We ran HSE06 on titanium orthosilicate (space group F$\bar{4}$3m) and found that its mass density is 1.908 g/cm³, its average nearest-neighbor distance is 1.646 Å, its lattice constant a is 7.869 Å and its average distance from the Ti site to its 4 nearest neighbors is 1.790 Å.

We ran r2SCAN+rVV10 on Mg$_{4}$Sn$_{4}$Te$_{3}$Se$_{5}$ (space group Cmm2) and found that its mass density is 4.533 g/cm³, its average nearest-neighbor distance is 2.700 Å, its lattice constant a is 8.928 Å, its b lattice parameter is 9.114 Å, its unit cell dimension c is 12.15 Å and its average distance from the Mg site to its 8 nearest neighbors is 2.918 Å.

We ran r²SCAN on Pd$_{4}$CoY$_{5}$ (space group P4/mmm) and found that its mass density is 7.324 g/cm³, its average nearest-neighbor distance is 3.000 Å, its lattice constant a is 3.476 Å, its unit cell dimension c is 17.44 Å and its average distance from the Pd site to the atoms in its nearest-neighbour shell is 3.149 Å.

When Sn7S6Se (space group R-3) is calculated with r²SCAN, the mass density is 5.256 g/cm³, the average nearest-neighbor distance is 2.854 Å, the lattice constant a is 10.91 Å, the unit cell dimension c is 10.13 Å and the average distance from the Sn site to its 6 nearest neighbors is 2.920 Å.

We ran PBEsol on AuZnSb (space group P6$_{3}$mc) and found that its mass density is 9.974 g/cm³, its average nearest-neighbor distance is 2.670 Å, its lattice constant a is 4.297 Å, its unit cell dimension c is 7.997 Å and its average distance from the Zn site to its 3 nearest neighbors is 2.634 Å.

When TaMo6Cr (space group Cmmm) is calculated with r²SCAN, the mass density is 10.88 g/cm³, the average nearest-neighbor distance is 2.699 Å, the lattice constant a is 6.280 Å, the b lattice parameter is 8.871 Å, the unit cell dimension c is 4.432 Å and the average distance from the Ta site to its 8 nearest neighbors is 2.729 Å.

When AgEuTeF (space group P4/nmm) is calculated with PBEsol, the mass density is 8.023 g/cm³, the average nearest-neighbor distance is 2.683 Å, the lattice constant a is 4.215 Å, the unit cell dimension c is 9.470 Å and the average distance from the Te site to its 4 nearest neighbors is 2.859 Å.

We ran PBEsol on Ni$_{3}$PdV$_{2}$ (space group P4/mmm) and found that its mass density is 8.990 g/cm³, its average nearest-neighbor distance is 2.522 Å, its lattice constant a is 2.549 Å, its unit cell dimension c is 10.93 Å and its average distance from the Pd site to its 12 nearest neighbors is 2.604 Å.

We ran r²SCAN on Ag$_{3}$Sb$_{2}$ (space group Ibam) and found that its mass density is 8.325 g/cm³, its average nearest-neighbor distance is 2.811 Å, its lattice constant a is 6.773 Å, its b lattice parameter is 11.43 Å, its unit cell dimension c is 5.842 Å and its average distance from the Ag site to its 10 nearest neighbors is 3.066 Å.

When AlIn$_{5}$P$_{5}$Sb (space group Pmm2) is calculated with r²SCAN, the mass density is 4.650 g/cm³, the average nearest-neighbor distance is 2.545 Å, the lattice constant a is 4.197 Å, the b lattice parameter is 4.197 Å, the unit cell dimension c is 17.79 Å and the average distance from the Al site to its 4 nearest neighbors is 2.427 Å.

We ran HSE06 on Zn$_{2}$MgCa$_{3}$N$_{2}$As$_{2}$ (space group Pm) and found that its mass density is 4.049 g/cm³, its average nearest-neighbor distance is 2.197 Å, its lattice constant a is 6.670 Å, its b lattice parameter is 3.765 Å, its unit cell dimension c is 7.727 Å and its conventional unit-cell parameter β is 106.7 °.

When Sr$_{2}$TeCl$_{2}$ (space group P$\bar{3}$m1) is calculated with r2SCAN+D3(BJ), the mass density is 3.920 g/cm³, the average nearest-neighbor distance is 3.041 Å, the lattice constant a is 4.780 Å, the unit cell dimension c is 8.000 Å and the average distance from the Sr site to its 7 nearest neighbors is 3.151 Å.

When WTiO$_{4}$ (space group C2/m) is calculated with r²SCAN, the mass density is 6.631 g/cm³, the average nearest-neighbor distance is 1.887 Å, the lattice constant a is 12.44 Å, the b lattice parameter is 3.944 Å, the unit cell dimension c is 6.425 Å and the conventional unit-cell parameter β is 110.0 °.

We ran r²SCAN on Ru3Pt (space group Imm2) and found that its mass density is 14.86 g/cm³, its average nearest-neighbor distance is 2.651 Å, its lattice constant a is 2.726 Å, its b lattice parameter is 8.657 Å, its unit cell dimension c is 4.721 Å and its average distance from the Pt site to its 12 nearest neighbors is 2.705 Å.

When Al$_{5}$AgCo (space group R3m) is calculated with r²SCAN, the mass density is 4.773 g/cm³, the average nearest-neighbor distance is 2.643 Å, the lattice constant a is 2.843 Å, the unit cell dimension c is 44.99 Å and the average distance from the Ag site to its 12 nearest neighbors is 2.817 Å.

When Ge$_{4}$Sn$_{2}$Te$_{3}$Se$_{3}$ (space group C2/m) is calculated with r²SCAN, the mass density is 5.862 g/cm³, the average nearest-neighbor distance is 2.768 Å, the lattice constant a is 21.99 Å, the b lattice parameter is 4.192 Å, the unit cell dimension c is 7.416 Å and the conventional unit-cell parameter β is 107.9 °.

We ran r²SCAN on eta-Sn$_{4}$Au (space group Ccce) (started as Aea2) and found that its mass density is 8.737 g/cm³, its average nearest-neighbor distance is 2.892 Å, its lattice constant a is 6.493 Å, its b lattice parameter is 12.04 Å, its unit cell dimension c is 6.535 Å and its minimum nearest-neighbour distance for Au is 2.892 Å. In experiments on it, a = 6.516 Å (298 K, Bond X-ray diffractometry, on the paper's own axes). In experiments on Sn4Au (η, PtSn4 type, Aea2), the density is 9.2 g/cm³.

When Co$_{6}$MoTi (space group P4/mmm) (P4/mmm order with 67% unlike pairs) is calculated with r²SCAN, the mass density is 9.265 g/cm³ and the average nearest-neighbor distance is 2.495 Å.

When BiCu$_{2}$Ba$_{2}$SbF$_{2}$ (space group P4mm) is calculated with r²SCAN, the mass density is 6.868 g/cm³, the average nearest-neighbor distance is 2.640 Å, the lattice constant a is 4.509 Å and the average distance from the Bi site to its 4 nearest neighbors is 2.687 Å.

We ran PBEsol on Sn$_{2}$Pd$_{2}$Y (space group P4/nmm) and found that its mass density is 8.467 g/cm³, its average nearest-neighbor distance is 2.740 Å, its lattice constant a is 4.402 Å, its unit cell dimension c is 10.91 Å and its average distance from the Pd site to the atoms in its nearest-neighbour shell is 2.628 Å.

When Pd$_{4}$FeSc$_{5}$ (space group P4/mmm) is calculated with r²SCAN, the mass density is 6.811 g/cm³, the average nearest-neighbor distance is 2.794 Å, the lattice constant a is 3.222 Å, the unit cell dimension c is 16.59 Å and the average distance from the Fe site to its 8 nearest neighbors is 2.714 Å.

When ZrLaNO$_{2}$ (space group Imma) is calculated with r²SCAN, the mass density is 6.487 g/cm³, the average nearest-neighbor distance is 2.167 Å, the lattice constant a is 5.786 Å, the b lattice parameter is 8.380 Å, the unit cell dimension c is 5.831 Å and the minimum nearest-neighbour distance for Zr is 2.107 Å.

When Bi$_{2}$STe$_{2}$ (space group Cm) is calculated with r2SCAN+D3(BJ), the mass density is 7.411 g/cm³, the average nearest-neighbor distance is 2.814 Å, the lattice constant a is 15.40 Å, the b lattice parameter is 4.185 Å, the unit cell dimension c is 9.838 Å and the conventional unit-cell parameter β is 94.68 °. Measurements on Bi2STe2 (tetradymite, R-3m) find a density of 7.3 g/cm³.

When Sn$_{3}$La$_{6}$S$_{2}$ (space group I4/mmm) is calculated with r²SCAN, the mass density is 5.453 g/cm³, the average nearest-neighbor distance is 2.904 Å, the lattice constant a is 5.352 Å, the unit cell dimension c is 26.66 Å and the average distance from the S site to its 5 nearest neighbors is 2.757 Å.

We ran r²SCAN on VZr$_{4}$C$_{4}$ (space group I4/m) and found that its mass density is 6.271 g/cm³, its average nearest-neighbor distance is 2.189 Å, its lattice constant a is 7.218 Å, its unit cell dimension c is 4.715 Å and its average distance from the V site to its 4 nearest neighbors is 2.181 Å.

When Mn2CoPt (space group P4/mmm) is calculated with PBEsol, the mass density is 11.66 g/cm³, the average nearest-neighbor distance is 2.565 Å, the lattice constant a is 4.111 Å, the unit cell dimension c is 3.068 Å and the average distance from the Pt site to its 12 nearest neighbors is 2.679 Å.

When Li$_{2}$MgSiS$_{2}$Se$_{2}$ (space group Pm) (Pm order with 58% unlike pairs) is calculated with PBEsol, the mass density is 2.784 g/cm³, the average nearest-neighbor distance is 2.286 Å, the lattice constant a is 6.815 Å, the b lattice parameter is 7.812 Å, the unit cell dimension c is 6.900 Å and the conventional unit-cell parameter β is 110.5 °.

We ran r²SCAN on AlNb$_{5}$HfN$_{7}$ (space group I4mm) and found that its mass density is 8.629 g/cm³, its average nearest-neighbor distance is 2.138 Å, its lattice constant a is 3.075 Å, its unit cell dimension c is 31.25 Å and its average distance from the Al site to its 6 nearest neighbors is 2.100 Å.

We ran r²SCAN on Ga$_{4}$InAlCu$_{2}$La$_{2}$ (space group Pmm2) and found that its mass density is 6.894 g/cm³, its average nearest-neighbor distance is 2.605 Å, its lattice constant a is 4.297 Å, its b lattice parameter is 4.315 Å, its unit cell dimension c is 10.73 Å and its average distance from the Cu site to its 5 nearest neighbors is 2.487 Å.

We ran r²SCAN on WTa6 (space group I4/mmm) and found that its mass density is 16.96 g/cm³, its average nearest-neighbor distance is 2.833 Å, its lattice constant a is 3.278 Å, its unit cell dimension c is 23.13 Å and its average distance from the Ta site to its 8 nearest neighbors is 2.854 Å.

When TiMnFePt (space group F-43m) (+2.25% biaxial strain in the (001) plane) is calculated with PBEsol, the mass density is 10.78 g/cm³, the average nearest-neighbor distance is 2.607 Å, the min. Pt–1NN distance is 2.607 Å, the maximum distance from Pt to its first-shell neighbors is 2.607 Å and the strain perpendicular to the (001) plane is -2.827 %.

We ran r²SCAN on MoV$_{3}$C$_{4}$ (space group P4/mmm) and found that its mass density is 6.612 g/cm³, its average nearest-neighbor distance is 2.056 Å, its lattice constant a is 2.981 Å, its unit cell dimension c is 8.388 Å and its average distance from the Mo site to its 6 nearest neighbors is 2.123 Å.